Calculations on N$_{2}$NbTi (R3m, rhombohedral) with PBE yield a ΔH$_{f}$ of -1.06 eV/atom.
Calculations on Hf2Ni (I4/mcm) with PBEsol yield a ΔH$_{f}$ of -0.35 eV/atom.
In the lab, CuTi (P4/nmm) shows a formation enthalpy of -22.2 kJ/mol (powder, calorimetry). Calculations on delta-CuTi with PBEsol yield a ΔH$_{f}$ of -0.06 eV/atom.
Calculations on AlGaLi$_{2}$Te$_{4}$ (I$\bar{4}$, tetragonal) with PET-OMAD-S (machine-learned potential) yield a ΔH$_{f}$ of -0.62 eV/atom.
Calculations on Cu$_{2}$KSe$_{2}$ (I4/mmm, tetragonal) with LDA yield a ΔH$_{f}$ of -0.55 eV/atom.
With PBE, we obtain for Al$_{2}$N$_{4}$ScY (P4mm, tetragonal) (remark: doubtful: it includes the strain energy of another functional's geometry) a ΔH$_{f}$ of -1.51 eV/atom.
Calculations on Al$_{2}$CuRu$_{3}$ (P$\bar{3}$m1, trigonal) with r2SCAN yield a ΔH$_{f}$ of -0.31 eV/atom.
With PET-OMat-S (machine-learned potential), we obtain for NaSr (Pm$\bar{3}$m, cubic) a ΔH$_{f}$ of 0.02 eV/atom.
Calculations on TaTiC (P3m1) with PBE yield a ΔH$_{f}$ of -0.65 eV/atom.
With r2SCAN, we obtain for Hf$_{2}$N$_{3}$Ti (P$\bar{3}$m1, trigonal) a ΔH$_{f}$ of -1.89 eV/atom.
Experiment gives AgTi (P4/nmm) a formation enthalpy of -3.199 kJ/mol, or -0.01658 eV/atom (powder, direct synthesis calorimetry). Calculations on AgTi (P$\bar{3}$m1, trigonal) with PW91 yield a ΔH$_{f}$ of 0.04 eV/atom.
With AM05, we obtain for GeIrRuV (P4mm, tetragonal) a ΔH$_{f}$ of -0.27 eV/atom.